Cs2PoI6 (Fm-3m, #225)
functional: a fit to the RPA's screening (on r²SCAN's bands)
range-separation parameter of the model dielectric function: 1.10 Å⁻¹

Li6LuP3 (P-3m1)
functional: DFT (r2SCAN)
mass density: 3.30 g/cc
decomposition energy (negative if stable): 96 meV atom⁻¹
cohesive energy per atom: 3.30 eV/atom

calcium imide (P4/nmm, #129)
functional: DFT-PBE
magnetic moment per atom: 0.00 Bohr magnetons per atom

ZnMnRhO4 (Imma, #74)
functional: DFT (r2SCAN)
mass density: 6.30 g/cc
decomposition energy (negative if stable): 20 meV atom⁻¹
cohesive energy per atom: 4.63 eV/atom

CoMnO2 (R-3m)
functional: r²SCAN+U
mass density: 5.89 g/cc

CaAu2InAl (P4/nmm, #129)
functional: DFT (r2SCAN)
atomic volume: 22.0 Å^3/atom

B20 chromium monogermanide
functional: DFT-PBE
mass density: 7.54 g/cc
decomposition energy (negative if stable): 93 meV atom⁻¹
cohesive energy per atom: 3.91 eV/atom
DOS at the Fermi level: 0.81 per eV per atom

Cs3TlSn4 (R3m, #160)
functional: DFT-PBE
magnetic moment per atom: 0.00 Bohr magnetons per atom

YCoBN (P4/nmm, #129)
functional: DFT-PBE
E_form: -1.09 eV/atom

NiTcO3 (R-3, #148)
functional: PBE+U
E_form: -1.47 eV/atom

VFe6Ge6 (P6/mmm, #191)
functional: DFT-PBE
calculated band gap: 0.00 eV

BaGeTeO6 (P312, #149)
functional: r²SCAN+rVV10
magnetic moment per atom: 0.00 Bohr magnetons per atom

IrVO4 (Pnc2, #30)
functional: DFT (r2SCAN)
mass density: 8.39 g/cc
decomposition energy (negative if stable): 41 meV atom⁻¹
cohesive energy per atom: 5.62 eV/atom

Ca3ZnAlAs4 (C2, #5)
functional: DFT (r2SCAN)
mass density: 3.95 g/cc
decomposition energy (negative if stable): 77 meV atom⁻¹
cohesive energy per atom: 3.54 eV/atom
DOS at the Fermi level: 0.51 per eV per atom

V13Ga3 (Fm-3, #202)
functional: DFT-PBE
E_form: -0.16 eV/atom

zinc carbodiimide (I-42d, #122)
functional: DFT (r2SCAN)
magnetic moment per atom: 0.00 Bohr magnetons per atom

layered lithium chromite
functional: r²SCAN+U
magnetic moment per atom: 0.00 Bohr magnetons per atom

α-Sr2VO4
functional: r²SCAN+rVV10
mass density: 5.32 g/cc
decomposition energy (negative if stable): -8 meV atom⁻¹
cohesive energy per atom: 6.00 eV/atom
DOS at the Fermi level: 0.25 per eV per atom

Hf2Re (P6_3/mmc, #194)
functional: DFT-PBE
atomic volume: 19.4 Å^3/atom

strontium hafnium oxide (Pnma, #62), element: Sr
functional: PBEsol, harmonic
PBEsol frequency of the lowest zone-center optical mode (imaginary given as negative): 84 1/cm
highest Γ-point phonon frequency without LO-TO splitting (PBEsol): 798 1/cm
PBEsol frequency of the softest cell-doubling mode (negative values denote imaginary modes): 60 1/cm
most negative phonon frequency (PBEsol, 0 if no imaginary modes): 0 1/cm
maximum phonon frequency (PBEsol): 798 1/cm
centroid of the PBEsol phonon density of states: 293 1/cm

Rb2AlS2I (C2/m, #12)
functional: HSEsol
E_form: -1.47 eV/atom

indium monoantimonide (C2/m, #12)
functional: DFT (r2SCAN)
mass density: 7.01 g/cc
decomposition energy (negative if stable): 213 meV atom⁻¹
cohesive energy per atom: 2.51 eV/atom
DOS at the Fermi level: 0.36 per eV per atom
lab value: InSb (F-43m): cohesive energy 128 kcal/mol, or 2.78 eV per atom (four-coordinate structure); InSb (cubic -43m, F-43m): density 5770 kg/m³, or 5.77 g/cm³

FeCuSb (P4/nmm)
functional: DFT (r2SCAN)
magnetic moment per atom: 0.87 Bohr magnetons per atom
lab value: saturation moment per atom 0.5667 μB (polycrystal, 2 K, SQUID magnetometry)

rhodium diarsenide (Pa-3, #205)
functional: DFT-PBE
E_form: -0.36 eV/atom